First-principles data

GGA-PBEsol predicts that CO2 (carbon dioxide) [Fm-3m] has a volume of 7.2 Å³ per atom. Experiment gives CO2 (Pa-3) a volume of 14.82 Å³/atom (150 K, diffraction). HSE predicts that Ba2SnPbO6 [P4/mmm] (P4/mmm order with 33% unlike pairs) (remark: doubtful: it includes the strain energy of another functional's geometry) has an energy relative to the Fm-3m order of 10.74 meV/atom.